When AgI (P6mm) is measured, the volume is 34.45 Å³/atom (diffraction).
Task: estimate the PET-OMAD-S (machine-learned potential) result for AgI in Fm-3m.
Answer: volume 27 Å³/atom

Q: What does PBEsol give for LiAlO2 in P41212?
A: The hole mass (harmonic mean over directions) is 2.524 m_e.

Q: What does LAK give for trigonal MoWS3Se in P3m1 ((0001) plane strained biaxially by -1.2%)?
A: The hole mass (harmonic mean over directions) is 0.777 m_e.

Task: estimate the PBE result for zincblende NbN (remark: doubtful: it includes the strain energy of another functional's geometry).
Answer: energy relative to the wurtzite structure 39.65 meV/atom

Task: estimate the GFN1-xTB (tight binding) result for trigonal Ga6N5As in P3m1.
Answer: lowest optical phonon at the zone centre (negative if imaginary) 33.43 cm⁻¹

Task: estimate the LDA result for triclinic SbNbO4 in P-1 (remark: doubtful: it includes the strain energy of another functional's geometry).
Answer: formation energy -2.5 eV/atom

Q: What does CHGNet 0.3.0+D3(BJ) (machine-learned potential) give for rhombohedral CoAgO2 in R-3m (under uniaxial strain of +1.5% in the [0001] direction) (remark: without LO-TO splitting)?
A: The highest zone-center phonon is 480 cm-1.

Task: estimate the HSE06@PBE result for Na2TaNbO6 in R3 (-1% biaxial strain in the (0001) plane).
Answer: computed band gap 6.3 eV

Q: What does HSE06@PBE give for MgI2O6 in P3 (+1.6% biaxial strain in the (0001) plane, other dimensions held)?
A: The computed band gap is 4.7 eV.

Task: estimate the PBEsol result for ZnLu2O4 in I4/mmm.
Answer: formation energy -2.6 eV/atom

Task: estimate the SevenNet-l3i5 (machine-learned potential) result for Hf2CN in R-3m.
Answer: volume 12 Å³/atom

Q: What does r²SCAN give for monoclinic GaScY6N8 in P2/m ((001) plane strained biaxially by +2.4%)?
A: The computed band gap is 0.7 eV.